Calculated properties

Co<sub>2</sub>FeAl [Cmmm], Cmmm ordering, 67% unlike pairs by DFT (PBEsol) → D(E) averaged from about 0.4 eV below to about 0.4 eV above E<sub>F</sub> 0.450 states/eV per atom, spin polarisation of the electronic states near the Fermi level -1.90 %, largest local spin magnetic moment μ<sub>spin</sub> 2.764 μ_B, total energy with respect to the Cmmm configuration with 50% unlike-atom pairs -15.74 meV/atom; vs experimental value: CoFe0.5Al0.5 (Pm-3m): ordered moment 2.68 μB (film, 10 nm, for Fe, 300 K, XMCD sum rules)
Hg<sub>3</sub>Bi<sub>2</sub> [Pn-3m] by PET-MAD-S 1.6 (machine-learned potential) (remark: without LO-TO splitting) → highest Γ-point phonon frequency 94 cm⁻¹